Crystal; Symmetry; System; observed; Method; Remark; Result
HfPtSe8Sn2; -; antimony-for-tin substitution (Sb_Sn) (site 2 of 2) in a sheet, sublattice concentration 1/6; -; PBEsol; -; substitution energy 0.75 eV
TiPt4S4Se6; P3m1; neutral Ti interstitial, 45-atom cell; -; vdW-DF-cx; -; density of states within about 0.4 eV of the Fermi level 0.372 states/eV per atom
rhombohedral CdHgSeTe; R3m; -; -; mBJ; -; "theoretical widest gap near the Fermi level 0.290 eV; theoretical gap between filled and empty levels 0.290 eV"
orthorhombic BiCu2K4Sb; Amm2; tin-for-antimony substitution (Sn_Sb), sublattice concentration 1/4; -; r2SCAN; doubtful: the moment doesn't fit the electron count, so bands are partly filled on this k-mesh; "net spin moment of the cell 0.500 μB; largest spin moment on one atom 0.082 μB"
Ir8Rh2Co; C2/m; (100) surface, 13.2 Å film; -; r2SCAN; -; "density of states within about 0.2 eV of the Fermi level 1.115 states/eV per atom; spin polarisation near the Fermi level -11.29 %; largest spin moment on one atom 2.033 μB"
L12 Ni3Pt; -; hafnium-for-nickel substitution (Hf_Ni), sublattice concentration 1/24; -; optPBE-vdW; -; "density of states within about 0.4 eV of the Fermi level 1.531 states/eV per atom; spin polarisation near the Fermi level -39.70 %; net spin moment of the cell 13.96 μB; largest spin moment on one atom 0.638 μB"
monoclinic Se5SiY5(010) slab; C2/m; film thickness 8.5 Å; -; r²SCAN+SOC; doubtful: it includes the strain energy of another functional's geometry; surface energy 0.60 J/m2
tetragonal Rh2Sn2Sr(100) slab; I4/mmm; film thickness 8.8 Å; -; PBEsol; -; surface energy 1.18 J/m2
tetragonal MgSc2Sn2(100) slab; P4/mbm; film thickness 11.1 Å; -; r2SCAN; -; "mean distance to the nearest neighbour 2.906 Å; distance between the film's outermost nuclei 9.717 Å; shortest distance between two atoms 2.842 Å"
tetragonal AgIn2Sc3; P4/mmm; -; -; PET-MAD-S 1.6 (machine-learned potential); -; "shear modulus (Hill average) 27.77 GPa; Young's modulus (Hill average) 73.72 GPa; elastic constant C11 90.78 GPa; elastic constant C12 49.19 GPa; elastic constant C13 68.85 GPa; elastic constant C33 97.95 GPa"
tetragonal AgCl2F4Te; I4/mmm; -; -; PBEsol; -; formation energy -1.37 eV/atom
AgAuSc; -; (110)-oriented film, ~7 Å thick, outermost Ag replaced by Pd; -; PBEsol; -; theoretical band gap 0.00 eV
monoclinic HfN5Zr5(100) slab; C2/m; film thickness 4.8 Å; -; HSE06; -; work function 2.88 eV
monoclinic La3Ru2Zn9; C2/m; -; -; PBEsol; -; density of states within about 0.4 eV of the Fermi level 0.623 states/eV per atom
monoclinic lead selenate(001) slab; -; film thickness 3.5 Å; bulk PbSeO4 (P21/c): band gap = 4.3 eV (powder, diffuse reflectance); rev-vdW-DF2; -; theoretical band gap 3.93 eV
hexagonal cadmium oxide (CdO); P63/m; (10-10)-oriented surface, film thickness 19.7 Å; -; r2SCAN; -; electron affinity 4.60 eV
rhombohedral N2ScZr; R-3m; oxygen-for-nitrogen substitution (O_N), sublattice concentration 1/14; -; HISS; -; density of states within about 0.4 eV of the Fermi level 0.189 states/eV per atom
Cu2HgSnSSe3; Cm; Ge substituting for Sn, 1 in 4; -; revPBE0+SOC; -; "theoretical widest gap near the Fermi level 1.144 eV; theoretical gap between filled and empty levels 1.144 eV"
ordered inverse spinel magnesium orthotitanate; -; bismuth-for-magnesium substitution (Bi_Mg) (6-fold site), sublattice concentration 1/8; -; mTASK; -; "net spin moment of the cell 1 μB; largest spin moment on one atom 0.882 μB"
hexagonal Co3Fe2; P-6m2; -; -; PBEsol; doubtful; "density of states within about 0.4 eV of the Fermi level 1.246 states/eV per atom; spin polarisation near the Fermi level -12.81 %; largest spin moment on one atom 1.620 μB"
Mg6SeS5; Pm; -; -; AM05; doubtful: it includes the strain energy of another functional's geometry; energy of mixing from MgSe and MgS in the R3m structure 4.907 meV/atom
rhombohedral CoCu3Ni3(11-20) slab; R3m; film thickness 6.2 Å; -; GAM; doubtful: it includes the strain energy of another functional's geometry; surface energy 2.04 J/m2
monoclinic Ge3SSe2SnTe; Pm; -; -; LDA; -; theoretical band gap 0.00 eV
monoclinic Mo3Re2S7Te3; Cm; -; -; r²SCAN+D3(BJ); -; "lattice constant a 13.14 Å; lattice constant b 3.219 Å; lattice constant c 15.05 Å; density 6.945 g/cm³; mean distance to the nearest neighbour 2.437 Å; β of the conventional cell 107.9 °"
tetragonal Cu4Ni4Pd(100) slab; I4/mmm; film thickness 7.6 Å; -; PBEsol+DMFT; -; "largest lasting moment of a d shell in the paramagnet 0.629 μB; largest instantaneous moment of a d shell 1.027 μB; mass enhancement of the quasiparticles 2.538"
orthorhombic Ge6SSe5; Imm2; -; -; rev-vdW-DF2; -; volume 23.6 Å³/atom
BaSnS3; C2/m; -; -; HSE06; -; median energy of the optical transitions 7.127 eV
tetragonal Bi2IO4Yb; P4/mmm; nitrogen-for-oxygen substitution (N_O), sublattice concentration 1/16; -; PBEsol; doubtful: two programs disagree under PBEsol; density of states within about 0.4 eV of the Fermi level 1.830 states/eV per atom
tetragonal BNbV; I4/mmm; -; -; WC; -; density of states within about 0.2 eV of the Fermi level 0.473 states/eV per atom
monoclinic AsBa2GaSn(100) slab; P21/m; film thickness 22.6 Å; -; HSE06; -; ionization energy 3.05 eV
tetragonal AgCu3Pd2(101) slab; P4/mmm; film thickness 8.5 Å; -; PET-OMat-S (machine-learned potential); -; surface energy 1.49 J/m2
Mn2Fe3; C2/m; -; -; PBEsol; -; "density of states within about 0.2 eV of the Fermi level 1.225 states/eV per atom; spin polarisation near the Fermi level 46.48 %; largest spin moment on one atom 2.122 μB"